Calculated properties

Calculations on PSbZn3 [Cmme, orthorhombic] (at 16 GPa) with PBEsol yield a density of states N(E) averaged over approximately E_F ± 0.4 eV of 0.218 states/eV per atom.
Calculations on N3Nb2Ta [Cmcm, orthorhombic] (Cmcm site ordering, fraction of unlike pairs = 44%) with LDA yield a density of states N(E) averaged over approximately E_F ± 0.4 eV of 0.201 states/eV per atom.
With PBE+D3(BJ), we obtain for Se3TeTiZr [P21/m, monoclinic] a density of states N(E) averaged over approximately E_F ± 0.4 eV of 0.320 states/eV per atom.
With LDA, we obtain for Co12NbTi3 [Cmmm, orthorhombic] (-2.25% equibiaxial strain in (010)) a density of states N(E) averaged over approximately E_F ± 0.4 eV of 1.251 states/eV per atom.
Calculations on C2SiTi [P3m1, trigonal] with PBEsol yield a density of states N(E) averaged over approximately E_F ± 0.4 eV of 0.450 states/eV per atom.
With PBEsol, we obtain for La4Ni3O10 [I4/mmm] (+1% uniaxial strain along [001]) a density of states N(E) averaged over approximately E_F ± 0.4 eV of 0.235 states/eV per atom, a spin polarization near the Fermi level of -4.87 %, a strain energy of 0.801 meV per atom and a uniaxial normal stress (compression negative) of 1.974 GPa.
Calculations on Co2O3Sr [Cmmm, orthorhombic] (spin-unpolarized) with PW91+U yield a density of states N(E) averaged over approximately E_F ± 0.4 eV of 0.378 states/eV per atom.
With GFN1-xTB (tight binding), we obtain for MoS8SnTi2 [C2/m, monoclinic] a density of states N(E) averaged over approximately E_F ± 0.4 eV of 0.607 states/eV per atom.
With PBE, we obtain for Co2GeSi [P21, monoclinic] (uniaxially strained by -0.5% along [001]) a density of states N(E) averaged over approximately E_F ± 0.4 eV of 0.446 states/eV per atom, a strain energy of 0.214 meV per atom and a uniaxial normal stress (compression negative) of -1.191 GPa.
Calculations on IrO7Sr3Zr [I4mm, tetragonal] with r2SCAN yield a density of states N(E) averaged over approximately E_F ± 0.4 eV of 0.230 states/eV per atom, a spin polarization near the Fermi level of -44.39 % and a max. atomic spin moment m_s of 0.474 μB.
With revTPSS, we obtain for GePd6Si2 [P3, trigonal] a density of states N(E) averaged over approximately E_F ± 0.4 eV of 0.203 states/eV per atom.
Calculations on C4Nb3Si2Ti3 [P3m1, trigonal] with AM05 yield a density of states N(E) averaged over approximately E_F ± 0.4 eV of 0.392 states/eV per atom.
Calculations on NbSSe [P-6m2, hexagonal] (uniaxial ε_[0001] = +3%, ε_⊥ = 0) with GFN1-xTB (tight binding) yield a density of states N(E) averaged over approximately E_F ± 0.4 eV of 1.046 states/eV per atom, a strain energy of 8.372 meV per atom and a uniaxial normal stress (compression negative) of 4.873 GPa.
Calculations on kagome LuMn6Sn6 with RPBE yield a density of states N(E) averaged over approximately E_F ± 0.4 eV of 0.581 states/eV per atom, a spin polarization near the Fermi level of -17.80 % and a max. atomic spin moment m_s of 2.378 μB. As measured, LuMn6Sn6 (P6/mmm) has an ordered moment of 2.15 μB (for Mn, roughly, at 2 K, by neutron diffraction).
Calculations on N7Ti4V2Zr [R3m, rhombohedral] (+2% equibiaxial strain in (0001)) with PBE yield a density of states N(E) averaged over approximately E_F ± 0.4 eV of 0.575 states/eV per atom and an average in-plane stress (tensile positive) of 9.165 GPa.
Calculations on SrZn13 [Fm-3c, cubic] (-2% equibiaxial strain in (001)) with PBEsol yield a density of states N(E) averaged over approximately E_F ± 0.4 eV of 0.153 states/eV per atom, a strain energy of 9.295 meV per atom and an average in-plane stress (tensile positive) of -4.517 GPa.
With PBE+D3(BJ), we obtain for Ag2In2S5Zn [P3m1, trigonal] (+3% equibiaxial strain in (0001)) a density of states N(E) averaged over approximately E_F ± 0.4 eV of 0.338 states/eV per atom, a strain energy of 9.766 meV per atom and an average in-plane stress (tensile positive) of 2.033 GPa.
With PBEsol, we obtain for VTaGe4 [Pmc21] (-1% uniaxial strain along [001]) a density of states N(E) averaged over approximately E_F ± 0.4 eV of 0.574 states/eV per atom, a strain energy of 0.985 meV per atom and a uniaxial normal stress (compression negative) of -1.950 GPa.
Calculations on MoS4Te4W3 [Pm, monoclinic] (uniaxially strained by +1% along [010]) with LDA yield a density of states N(E) averaged over approximately E_F ± 0.4 eV of 0.322 states/eV per atom, a strain energy of 1.087 meV per atom and a uniaxial normal stress (compression negative) of 1.497 GPa.
Calculations on CoGa3 [P42/mnm, tetragonal] (uniaxially strained by -1.5% along [001]) with LDA (remark: doubtful: the average over energy may be far from the value at the Fermi level itself, and can even change the other way) yield a density of states N(E) averaged over approximately E_F ± 0.4 eV of 0.330 states/eV per atom.
Calculations on NiZn5O6 [P3m1] (+1% biaxial strain in the (0001) plane) with PBEsol yield a density of states N(E) averaged over approximately E_F ± 0.4 eV of 0.175 states/eV per atom, a spin polarization near the Fermi level of -74.19 %, a max. atomic spin moment m_s of 1.529 μB, a strain energy of 1.077 meV per atom and an average in-plane stress (tensile positive) of 1.713 GPa.
With PBE+D3(BJ), we obtain for GeIn4La3 [I4/mcm, tetragonal] (+1.5% (110) biaxial strain, out-of-plane dimension fixed) a density of states N(E) averaged over approximately E_F ± 0.4 eV of 0.589 states/eV per atom.
With LDA, we obtain for AlC2Hf3 [P63/mmc, hexagonal] (constrained to the Ti3AlC2 lattice) a density of states N(E) averaged over approximately E_F ± 0.4 eV of 0.293 states/eV per atom.
Calculations on W3NbS4Te4 [Pm] (-1.2% biaxial strain in the (010) plane) with optB86b-vdW yield a density of states N(E) averaged over approximately E_F ± 0.4 eV of 0.347 states/eV per atom.